First-principles data

r²SCAN run on HfSi8Ti3 (space group C222) finished: electronic DOS in a window of about ±0.4 eV centered on the Fermi energy = 0.312 states/eV per atom
GGA-PBE run on HfSiN2O (space group P21) (remark: without LO-TO splitting) finished: top zone-centre optical mode = 937 cm^-1
LDA run on full-Heusler Ru2SnTi finished: calculated Eg = 0.00 eV
LDA run on RuCoPdSi6 (space group I4mm) finished: electronic DOS in a window of about ±0.2 eV centered on the Fermi energy = 0.408 states/eV per atom
EAM (force field) run on AgCu3Pt2 (space group Pm) finished: shear modulus (VRH average) = 43.43 GPa, E_VRH = 118.3 GPa, ν (Hill average) = 0.362, isotropic aggregate VP = 3.774 km/s, vt (polycrystal) = 1.756 km/s, θD from the mean sound velocity = 247.0 K
GGA-PBE run on CHfNW (space group R3m), at 15 GPa finished: electronic DOS in a window of about ±0.2 eV centered on the Fermi energy = 0.295 states/eV per atom, Fermi velocity averaged over the Fermi surface = 6.763 10⁵ m/s
HSE06@PBE run on Li2NbO6Ta (space group C2/m), -1.2% uniaxial strain along [100] finished: calculated Eg = 5.72 eV
GGA-PBE run on Cs2GeI6 (space group Fm-3m), -3.6% uniaxial strain along [110] finished: atomic volume = 45.3 Å³ per atom
GGA-PBE run on CNb2 (space group P-3m1) finished: atomic volume = 14.1 Å³ per atom
BLYP run on Ba2O6PbSn (space group P4/mmm) finished: atomic volume = 16.8 Å³ per atom
r2SCAN+rVV10 run on Ge2SeSnTe2 (space group P3m1) finished: calculated Eg = 0.57 eV
PET-OMAD-S (machine-learned potential) run on wurtzite CdO (space group P63mc) finished: shear modulus (VRH average) = 13.03 GPa, E_VRH = 37.48 GPa, elastic tensor component C11 = 129.9 GPa, elastic tensor component C12 = 102.9 GPa, elastic tensor component C13 = 93.01 GPa, elastic tensor component C33 = 101.8 GPa
GGA-PBE run on Se2Sn, freestanding sheet (remark: without LO-TO splitting) finished: top zone-centre optical mode = 250 cm^-1
GGA-PBEsol run on AgBrINa (space group R3m) finished: ρ = 5.160 g/cc, mean nearest-neighbor separation = 2.923 angstrom, lattice parameter a = 4.295 angstrom, c-axis lattice parameter = 20.41 angstrom, mean distance d_avg of the 6 nearest atoms from the I site = 3.074 angstrom
MACE-MPA-0 (machine-learned potential) run on NbO10Ti5 (space group Amm2) finished: shear modulus (VRH average) = 32.71 GPa, E_VRH = 91.09 GPa
GGA-PBEsol run on Co2Ir (space group I4/mmm), at 2.5 GPa finished: atomic volume = 11.6 Å³ per atom
SCAN run on Pb5STe4 (space group I4/mmm), at 1 GPa finished: electron effective mass = 0.20 m_0
GGA-PBEsol run on CrS4Ta (space group Cmmm), +1.5% uniaxial strain along [010], other dimensions held finished: net spin moment = 0.45 Bohr magnetons per atom
GGA-PBEsol run on CsCaHfNbO6 (space group F-43m) (remark: without LO-TO splitting) finished: top zone-centre optical mode = 833 cm^-1
GGA-PBEsol run on CuLiSb (space group P6_3mc) finished: electronic DOS in a window of about ±0.2 eV centered on the Fermi energy = 0.458 states/eV per atom
PBE0 run on matlockite (ClFPb) (space group P4/nmm), at 2 GPa finished: calculated Eg = 5.24 eV; vs expt.: ClFPb (P4/nmm) at ambient pressure: band gap 5.2 eV (single crystal, reflection spectroscopy)
MACE-MPA-0 (machine-learned potential) run on As2Cl2Na3Sb (space group Fmm2), at 4.5 GPa (remark: doubtful: it relaxed to a cell whose proportions differ from the given one's by over 8%) finished: atomic volume = 22.1 Å³ per atom
MACE-MPA-0 (machine-learned potential) run on Ga3PSb2 (space group I-4m2), on the lattice of Ga3AsSb2 finished: elastic tensor component C44 = 39.96 GPa
GGA-PBEsol run on Cd2SeTe (space group P3m1), -3% uniaxial strain along [1-100] finished: strain energy Es = 3.604 meV atom⁻¹, uniaxial stress (+ tensile, − compressive) = -1.157 GPa